Computed values

| Compound | Space group | Case | Theory | Remark | Average volume per atom [Å³/atom] | experiment |
|---|---|---|---|---|---|---|
| trigonal CsK<sub>2</sub>YNb<sub>2</sub>O<sub>8</sub> | P-3m1, #164 | - | SevenNet-l3i5 (machine-learned potential) | - | 19.4 | - |
| tetragonal HfV<sub>3</sub>P<sub>2</sub> | I4mm, #107 | -1.5% biaxial strain in the (110) plane | GGA-PBEsol | - | 13.3 | - |
| hexagonal NaLuO<sub>2</sub> | P6<sub>3</sub>/mmc, #194 | at 4 GPa | N12 | - | 12.7 | - |
| orthorhombic HfTaTi<sub>2</sub>N<sub>4</sub> | Cmmm, #65 | - | PET-OMAD-S (machine-learned potential) | - | 10.2 | - |
| hexagonal LaPdSi | P-6m2, #187 | -1.2% uniaxial strain along [1-100] | vdW-DF-cx | doubtful: it relaxed to a cell whose proportions differ from the given one's by over 8% | 21.8 | - |
| hexagonal Zr<sub>4</sub>SnC<sub>2</sub>As | P-6m2, #187 | - | HSE03 | - | 17.1 | - |
| orthorhombic La<sub>2</sub>Ru<sub>4</sub>SiGe<sub>3</sub>N<sub>2</sub> | Amm2, #38 | - | r²SCAN | - | 17.1 | - |
| Li2YRhO4 | P2/m | - | GGA-PBEsol | - | 10.4 | - |
| orthorhombic MnFe<sub>2</sub> | Cmcm, #63 | +1.2% biaxial strain in the (100) plane | HSE | - | 9.9 | - |
| tetragonal Ti<sub>3</sub>Au | P4/mmm, #123 | -1% biaxial strain in the (001) plane | r²SCAN | - | 16.9 | unstrained Ti3Au (Pm-3m): volume 17.83 Å³/atom (diffraction) |
| gamma-TiAl | - | -2% uniaxial strain along [001] | HSE | - | 15.9 | - |
| tetragonal NbZn<sub>2</sub>Ga | P4/mmm, #123 | -2.25% uniaxial strain along [100] | BEEF-vdW | - | 15.4 | - |